First-principles data

Formula  Symmetry  System  Functional  Remark  V/N [Å³/atom]  lab value
LiSbS2  C2/c  -  SevenNet-0 (machine-learned potential)  -  21.6  -
Sr₂ZrSnO₆  I4/m  -1.6% uniaxial strain along [001]  GGA-PBEsol  -  13.4  -
Pb₄Ti₂Sb₂O₁₃  Imm2  +0.75% biaxial strain in the (100) plane  PET-OMat-S (machine-learned potential)  -  14.1  -
LiNb₂O₅  Cmmm  +2.25% uniaxial strain along [010]  r²SCAN  -  12.3  -
Li8PtO6  R-3  at 2.5 GPa  LAK  -  8.4  -
Pd3Nb2Se8  Pbam  -2.4% biaxial strain in the (010) plane  MACE-MPA-0+D3(BJ) (machine-learned potential)  -  21.4  -
SrZrO₃  Pnma  -  GGA-PBEsol  -  13.7  volume 13.79 Å³/atom (diffraction)
TiVSi₄  Amm2  -  GGA-PBEsol  -  13.5  -
In₃As₂Sb  Cm  -  SevenNet-0 (machine-learned potential)  -  31.8  -
ordered Sn₀.₅Ge₀.₅As  I4̄2d  -  r²SCAN  doubtful: it relaxed to a cell whose proportions differ from the given one's by over 8%  25.6  -
monoclinic CoSb₂  -  -0.5% uniaxial strain along [100]  PET-MAD-S 1.6 (machine-learned potential)  -  20.1  -
LaSi₂  P4₁32  -  PET-OMAD-S (machine-learned potential)  -  21.6  -
KLaHfSnO₆  P4mm  +3.6% biaxial strain in the (001) plane  MACE-MPA-0 (machine-learned potential)  -  14.6  -
Ag3Cu3Sn2  Amm2  -1.6% biaxial strain in the (001) plane  GGA-PBEsol  -  16.0  -
Ge2Si  I4/mmm  -  r²SCAN  -  19.0  -
ordered Ta₀.₅Nb₀.₅S₂  P3̄m1  -  optB88-vdW  -  19.7  -
HfZrTi₂O₈  C222  -  r²SCAN  -  12.8  -
Zr₂TiVSi₈  P2  -  GGA-PBEsol  -  14.7  -
Ti₂Ta₃Nb₃C₄  P3m1  -1.5% uniaxial strain along [0001]  r²SCAN  -  13.6  -
Hf2NbMoN4  P3m1  +1.6% biaxial strain in the (0001) plane  PET-OMat-S (machine-learned potential)  -  11.6  -
ordered Zr₀.₂₅Ti₀.₇₅O₂  P2  -1.6% uniaxial strain along [001]  MACE-MPA-0 (machine-learned potential)  -  11.1  -
Sb₂O₅  P2₁/c  -  PET-OMAD-S (machine-learned potential)  -  11.6  Sb2O5 (C2/c): volume 11.37 Å³/atom (diffraction)
HoMnGe  Pnma  -  GGA-PBE  -  19.1  volume 19.36 Å³/atom (diffraction)
ZnPbZr₂S₆  Pmm2  -  r²SCAN  -  27.3  -